Computed values

compound & symmetry & system & method & remark & result & measured \\
\hline
Mg₃Cu₂P₂S & P4/mmm & - & AM05 & - & formation energy from the elements -0.6 eV/atom & - \\
MnBi2Se4 & C2/m & -1% biaxial strain in the (001) plane & PET-OMat-S (machine-learned potential) & - & volume 27 Å³/atom & - \\
YSc₃AlN₅ & Imm2 & +2.4% biaxial strain parallel to (010), zero out-of-plane strain & DFT (r2SCAN) & - & E_strained − E_unstrained 19.14 meV atom⁻¹; average in-plane stress (σ_xx + σ_yy)/2 (tensile > 0) 10.72 GPa & - \\
wurtzite CdTe & P63mc & -1% biaxial strain in the (0001) plane & Stillinger-Weber (force field) & without LO-TO splitting & ω_max(Γ) 207 cm⁻¹ & unstrained CdTe (F-43m): highest zone-centre phonon = 141 cm⁻¹ (Raman scattering) \\
CoPdNi2Ge4 & Pm & - & DFT-PBE & - & average DOS within approximately ±0.2 eV of the Fermi level 0.326 states/eV per atom & - \\
Au₂MnSn & Fm-3m & - & SevenNet-0 (machine-learned potential) & - & minimum optical phonon frequency ω_min at the Γ point (imaginary modes negative) 63.12 cm⁻¹ & - \\
PdSeS & Pca2₁ & (001) in-plane biaxial strain of +1% & rev-vdW-DF2 & - & E_strained − E_unstrained 1.677 meV atom⁻¹; average in-plane stress (σ_xx + σ_yy)/2 (tensile > 0) 1.226 GPa & - \\
PtNi₃Al₄ & P4/mmm & (100) in-plane biaxial strain of +2% & DFT-PBE & - & unit-cell edge length c 3.004 Å; ρ 7.686 g/cc; mean nearest-neighbour distance 2.531 Å; shortest Pt nearest-neighbour distance 2.627 Å; distance from Pt to its farthest first-shell neighbor 3.007 Å; out-of-plane strain ε_⊥ for the (100) orientation -2.829 % & - \\
HgZnTe2 & P-4m2 & -0.75% uniaxial strain along [110] & DFT-PBEsol & - & unit-cell edge length a 4.431 Å; unit-cell edge length c 6.327 Å; ρ 6.968 g/cc; mean nearest-neighbour distance 2.685 Å; shortest Zn nearest-neighbour distance 2.646 Å; distance from Zn to its farthest first-shell neighbor 2.646 Å & - \\
cooperite (PtS) & - & (001) in-plane biaxial strain of +2% & optB88-vdW & - & E_strained − E_unstrained 7.402 meV atom⁻¹; average in-plane stress (σ_xx + σ_yy)/2 (tensile > 0) 2.964 GPa & - \\
Ti3VB4 & Pm & - & DFT-PBE & - & volume 10 Å³/atom & - \\
ordered Sn₀.₅Ge₀.₅ & P6₃mc & - & GFN1-xTB (tight binding) & - & bulk modulus B 65 GPa & - \\
InGaAl₂Sb₄ & Pm & -1% uniaxial strain parallel to [001] & DFT-PBEsol & - & E_strained − E_unstrained 0.686 meV atom⁻¹; stress along the uniaxial loading direction (positive for tension) -0.706 GPa & - \\
ordered Sn₀.₁Si₀.₉ & R3m & fixed GeSi₉ cell & DFT-PBEsol & - & average DOS within approximately ±0.2 eV of the Fermi level 0.097 states/eV per atom & - \\
Pt3NiSi4 & Cmc21 & - & DFT-PBEsol & - & formation energy from the elements -0.7 eV/atom & - \\
ordered Al₀.₅Sc₀.₅N & P3m1 & - & MACE-MPA-0 (machine-learned potential) & - & volume 10 Å³/atom & - \\